First-principles data

| compound | symmetry | method | remark | result | experiment |
|---|---|---|---|---|---|
| cubic Sc4Fe3Ru | Im-3m, #229 | HSE06 | doubtful: the cell isn't fully relaxed | volume 17 Å³ per atom | - |
| rhombohedral GaAl6Sb7 | R3m, #160 | PBEsol | doubtful | mean electronic relative permittivity 12.74; mean lattice thermal conductivity at 300 K 29.84 W/(m K); lattice thermal conductivity across the c axis at 300 K 31.73 W/(m K); lattice thermal conductivity along the c axis at 300 K 26.07 W/(m K); mean lattice thermal conductivity at 300 K with a single isotope of each element 30.37 W/(m K); long-wavelength refractive index (mean over directions) 3.569 | - |
| orthorhombic Ir2AgZn4 | Cmmm, #65 | PBEsol | without LO-TO splitting | highest zone-center phonon 257 cm⁻¹ | - |
| tetragonal Sc4PtAg3 | P4/mmm, #123 | PET-OMat-S (machine-learned potential) | - | formation energy -0.5 eV per atom | - |
| orthorhombic TaW3Ni2 | Fmm2, #42 | PBEsol | - | volume 14 Å³ per atom | - |
| orthorhombic Mg4SnSe5 | Immm, #71 | PET-OMAD-S (machine-learned potential) | without LO-TO splitting | highest zone-center phonon 262 cm⁻¹ | - |
| trigonal Nb4V2C3 | P31m, #157 | optB88-vdW | - | volume 13 Å³ per atom | - |
| 2H-WS2 | P6_3/mmc, #194 | optB86b-vdW | - | calculated band gap 1.0 eV | band gap 1.49 eV (scanning tunnelling spectroscopy) |